DFT results

Q: What does r2SCAN meta-GGA give for LiCa3RuO6 (R-3c, rhombohedral)?
A: The average volume per atom is 12 Å³/atom.

Q: What does r2SCAN meta-GGA give for TaW3 (Immm, orthorhombic)?
A: The average volume per atom is 16 Å³/atom.

Q: What does r2SCAN meta-GGA give for Fe3Ni (Cmmm, orthorhombic)?
A: The average volume per atom is 11 Å³/atom.

Q: What does r2SCAN meta-GGA give for Si2BP (I212121, orthorhombic)?
A: The average volume per atom is 15 Å³/atom.

Q: What does r2SCAN meta-GGA give for MgMnGe (P4/nmm, tetragonal)?
A: The average volume per atom is 18 Å³/atom.
Measurements on it find a volume of 17.21 Å³/atom (diffraction).

Q: What does r2SCAN meta-GGA give for CuP2 (P21/c, monoclinic)?
A: The average volume per atom is 16 Å³/atom.
When it is measured, the volume is 16.14 Å³/atom (diffraction).

Q: What does r2SCAN meta-GGA give for Sr2NbO4 (I4/mmm, tetragonal)?
A: The average volume per atom is 15 Å³/atom.

Task: estimate the r2SCAN meta-GGA result for BaMgPF (P4/nmm, tetragonal).
Answer: average volume per atom 22 Å³/atom

Q: What does r²SCAN+rVV10 give for rock-salt YN (Fm-3m)?
A: The average volume per atom is 15 Å³/atom.
When YN (Fm-3m) is measured, the volume is 14.65 Å³/atom (diffraction).

Q: What does r2SCAN meta-GGA give for K2NaAlO3 (P-1, triclinic)?
A: The average volume per atom is 15 Å³/atom.

Q: What does r²SCAN+rVV10 give for GaSe2 (P-1)?
A: The average volume per atom is 26 Å³/atom.

Q: What does r2SCAN meta-GGA give for Ti5SnSb2 (I4/mcm, tetragonal)?
A: The average volume per atom is 19 Å³/atom.